Computed values

crystal, space group, system, functional, volume [Å³ per atom], experiment
rhombohedral Mo3Co3Al2, R32, under 8 GPa pressure, r²SCAN+rVV10, 12.7, -
tetragonal Sr2Cu2ZnO2Se2, I4/mmm, -, rMS-RPBEl, 17.3, -
trigonal AuCu4In, P3m1, -, AM05, 14.3, -
orthorhombic TaNi5, Cmmm, -, HISS, 11.3, -
monoclinic CaAlInO4, P2_1/m, -, PBEsol, 12.1, -
MgO, P3m1, -, rigid-ion Morse (force field), 12.1, MgO (Fm-3m): volume 9.34 Å³/atom (diffraction)
TiV2Si2C5, P3m1, -, HSE06, 11.1, -
CoPt3Si8, Pm-3m, -, SOGGA, 14.8, -
trigonal CsGaPH, P3m1, -, LDA, 21.6, -
trigonal InAl2NAs2, P3m1, (0001)-plane biaxial strain: -0.5%, PBEsol, 20.0, -
hexagonal YPd2In, P6_3/mmc, under 9 GPa pressure, r2SCAN, 18.8, -
hexagonal BaRh3Ge2, P6/mmm, -, PBEsol, 17.8, -
PdCoO2 delafossite, -, -, PBEsol, 10.1, -
orthorhombic Ta2WMoC4, Amm2, -, r²SCAN+SOC, 10.9, -
orthorhombic Ta2VSi2Ge, Cmmm, -, r²SCAN+D3(BJ), 14.8, -
layered perovskite Rb2MgF4, -, +3% uniaxial deformation along [100], vdW-DF3-opt2, 16.5, -
orthorhombic KHg2AlS4, I222, -, r2SCAN, 26.1, -
trigonal GaAl5SbAs5, P3m1, -, GFN1-xTB (tight binding), 22.6, -
1T-PtS2, -, (10-10)-plane biaxial strain: -1.5%, rVV10, 18.7, unstrained PtS2 (P-3m1): volume 18.26 Å³/atom (diffraction)
monoclinic Pb3Sn3SeS5, Cm, (100)-plane biaxial strain: -1.5%, LDA, 24.5, -
trigonal SnGe2O6, P-31m, -, SevenNet-l3i5 (machine-learned potential), 10.6, -
orthorhombic Ga3AlSb4, Amm2, -1.2% uniaxial deformation along [001], PET-OMAD-S (machine-learned potential), 28.6, -
Mg2Cd3S5, R3m, +1.5% biaxial strain in the (0001) plane, PET-OMAD-S (machine-learned potential), 24.2, -
rhombohedral AuTaO3, R-3c, -, SevenNet-l3i5+D3(BJ) (machine-learned potential), 12.3, -
Sc4AlGa3, Cm, at 20 GPa, SG4, 16.1, -
trigonal HfSn2Te6, P-3m1, (0001)-plane biaxial strain: +2%, optB88-vdW, 33.7, -
orthorhombic Nb3MoRu2, Cmmm, -, PBEsol, 15.7, -
tetragonal BaAg3Ge, I4mm, -, PBEsol, 23.0, -
Sr2AlTaO6, R-3, -, MACE-MPA-0+D3(BJ) (machine-learned potential), 11.9, -
Y3S2, R-3m, -, HSE06, 24.1, -
BaCa4Cd, P4/mmm, -, PBEsol, 38.6, -
rhombohedral Ba2AuN, R3m, -, r2SCAN, 28.1, -